{"compound": "La2CuO4", "space_group": "Cmce", "system": "Bi substituting for Cu, 1 in 4", "method": "DFT-HSE06", "remark": "doubtful: it includes the strain energy of another functional's geometry", "ΔE_sub [eV]": 1.34}
{"compound": "ordered Hg0.75Zn0.25S", "system": "(010) thin film, about 8 Å thick (on the ordered crystal's own axes), with Te for the outermost S", "method": "HSEsol", "ionisation energy [eV]": 5.48}
{"compound": "In3 Pt5", "space_group": "Pbam, orthorhombic", "method": "DFT-r2SCAN", "formation energy [eV atom⁻¹]": -0.50}
{"compound": "Zr2AgIn", "space_group": "P4/mmm", "system": "(110) surface, 6.6 Å film", "method": "PET-MAD-S 1.6 (machine-learned potential)", "E_surf [J m-2]": 1.47}
{"compound": "Ga4 N1 P3", "space_group": "Cm, monoclinic", "method": "DFT-r2SCAN", "calculated width of the largest electronic gap close to EF [eV]": 0.891, "calculated gap between the highest occupied and lowest unoccupied levels [eV]": 0.891}
{"compound": "Bi5 S8", "space_group": "F-43m, cubic", "system": "neutral Bi self-interstitial, 26-atom cell", "method": "DFT-r2SCAN", "displacement d_max of the most displaced host atom [Å]": 2.410}
{"compound": "chalcopyrite CuAlTe2", "system": "Pt substitutional on Al, 1 in 10", "method": "DFT-r2SCAN", "remark": "doubtful", "total magnetic moment per cell [μB]": 0.000, "maximum spin magnetic moment on a single atom [μB]": 0.000}
{"compound": "(11-20)-oriented Cd2 Pb1 S1 Te2 surface", "space_group": "P3m1, trigonal", "system": "7.0 Å film", "method": "TASK", "EA [eV]": 2.66}
{"compound": "L12 NbRu3", "system": "Au substitutional on Ru, 1 in 24", "method": "r2SCAN+SOC", "density of states within about 0.4 eV of the Fermi energy [states/eV per atom]": 0.987}
{"compound": "Nb3S4", "space_group": "P63/m", "method": "DFT-HSE06", "remark": "doubtful: it includes the strain energy of another functional's geometry", "formation energy [eV atom⁻¹]": -1.30}
{"compound": "(010)-oriented Ga5 Ni1 Pd1 Sr1 surface", "space_group": "Imm2, orthorhombic", "system": "10.7 Å film", "method": "PET-OMat-S (machine-learned potential)", "E_surf [J m-2]": 0.83}
{"compound": "Mo2 O8 Zr1", "space_group": "C2/m, monoclinic", "system": "Sc substitutional on Zr, 1 in 4", "method": "MS1", "total magnetic moment per cell [μB]": 1, "maximum spin magnetic moment on a single atom [μB]": 0.095}
{"compound": "Cu3 Ge4 La2 Pd1", "space_group": "P-4m2, tetragonal", "system": "neutral vacancy on the Ge sublattice (site 2 of 3), 30-atom cell", "method": "r2SCAN+SOC", "density of states within about 0.4 eV of the Fermi energy [states/eV per atom]": 0.434}
{"compound": "(110)-oriented Ag1 In5 Mg4 surface", "space_group": "P4/mmm, tetragonal", "system": "9.1 Å film", "method": "mTASK", "work function φ [eV]": 3.57}
{"compound": "ordered GaSe0.75S0.25", "space_group": "C2/m, monoclinic", "method": "r2SCAN+D4", "calculated width of the largest electronic gap close to EF [eV]": 1.627, "calculated gap between the highest occupied and lowest unoccupied levels [eV]": 1.627}
{"compound": "Br4 H4 Hf4 S1 Te3", "space_group": "R3m, rhombohedral", "method": "HSE06+D3", "crystallographic density Dx [g/cm3]": 7.463, "avg. NN distance rNN [Å]": 2.412, "lattice constant a [Å]": 7.178, "length of lattice vector c [Å]": 21.73, "average nearest-neighbor distance around S (CN = 6) [Å]": 2.583, "average nearest-neighbor distance around Te (CN = 6) [Å]": 2.857}
{"compound": "(001)-oriented Ag2 Al1 Se4 Sr1 surface", "space_group": "I222, orthorhombic", "system": "7.8 Å film", "method": "SG4", "work function φ [eV]": 5.64}
{"compound": "NbVSb4", "space_group": "Cm", "method": "MACE-MPA-0 (machine-learned potential)", "frequency of the lowest Γ-point optical mode (negative values denote imaginary frequencies) [1/cm]": 85.83}
{"compound": "PbHfO3", "space_group": "C2/m", "system": "(110) surface, 7.5 Å film", "method": "DFT-r2SCAN", "ionisation energy [eV]": 5.44}
{"compound": "Cl3 Mn1 Na1", "space_group": "R-3, rhombohedral", "method": "r2SCAN+rVV10", "mean atomic volume [Å^3/atom]": 22.7, "observed": "volume = 23.36 Å³/atom (diffraction)"}
{"compound": "(001)-oriented Cu4 Mn1 Te4 surface", "space_group": "I-42m, tetragonal", "system": "5.9 Å film", "method": "DFT-PBEsol", "density of states within about 0.2 eV of the Fermi energy [states/eV per atom]": 0.609, "degree of spin polarisation around EF [%]": 41.37, "maximum spin magnetic moment on a single atom [μB]": 3.568}
{"compound": "(110)-oriented Fe1 Ta1 surface", "space_group": "Pm-3m, cubic", "system": "6.4 Å film", "method": "EAM (force field)", "E_surf [J m-2]": 2.35}
{"compound": "(110)-oriented Ir1 Rh1 W2 surface", "space_group": "P4/mmm, tetragonal", "system": "7.7 Å film", "method": "SG4", "density of states within about 0.2 eV of the Fermi energy [states/eV per atom]": 0.982}
{"compound": "N5 Ta4", "space_group": "I4/m, tetragonal", "method": "DFT-HSE06", "calculated Eg [eV]": 0.00}
{"compound": "Au8Ge", "space_group": "I4/mmm", "method": "PET-OMat-S (machine-learned potential)", "formation energy [eV atom⁻¹]": 0.02}
{"compound": "Au2 Hg2 Y2 Zn1", "space_group": "Cm, monoclinic", "method": "DFT-PBEsol", "density of states within about 0.4 eV of the Fermi energy [states/eV per atom]": 0.524, "enthalpy of mixing ΔH_mix from the C2/m end members Y2Au2Zn3 and Y2Au2Hg3 [meV per atom]": -4.913}
{"compound": "Co3 Nb1 Ni3 W1", "space_group": "Amm2, orthorhombic", "method": "DFT-PBEsol", "density of states within about 0.4 eV of the Fermi energy [states/eV per atom]": 0.713}
{"compound": "Hf3 N5 Nb1 Ti1", "space_group": "R3m, rhombohedral", "system": "neutral vacancy on the Hf sublattice (site 1 of 3), 40-atom cell", "method": "DFT-r2SCAN", "density of states within about 0.4 eV of the Fermi energy [states/eV per atom]": 0.312}
{"compound": "Heusler MnCu2In", "method": "AM05", "density of states within about 0.2 eV of the Fermi energy [states/eV per atom]": 0.337, "Fermi velocity averaged over the Fermi surface [10⁵ m/s]": 7.682, "degree of spin polarisation around EF [%]": -7.25, "maximum spin magnetic moment on a single atom [μB]": 3.556}
{"compound": "Al3 Ge2 Sc3 Zn1", "space_group": "P31m, trigonal", "method": "DFT-PBEsol", "density of states within about 0.4 eV of the Fermi energy [states/eV per atom]": 0.468}
{"compound": "Ga2 Mg1 N4 Si1", "space_group": "I-42m, tetragonal", "system": "Cd substitutional on Ga, 1 in 10", "method": "RS-DDH", "calculated width of the largest electronic gap close to EF [eV]": 3.234, "total magnetic moment per cell [μB]": 1, "maximum spin magnetic moment on a single atom [μB]": 0.146}
{"compound": "Ti12ZnGa3", "space_group": "P4/mmm", "system": "In substituting for Ga (site 2 of 2), 1 in 6", "method": "BEEF-vdW", "density of states within about 0.4 eV of the Fermi energy [states/eV per atom]": 1.197}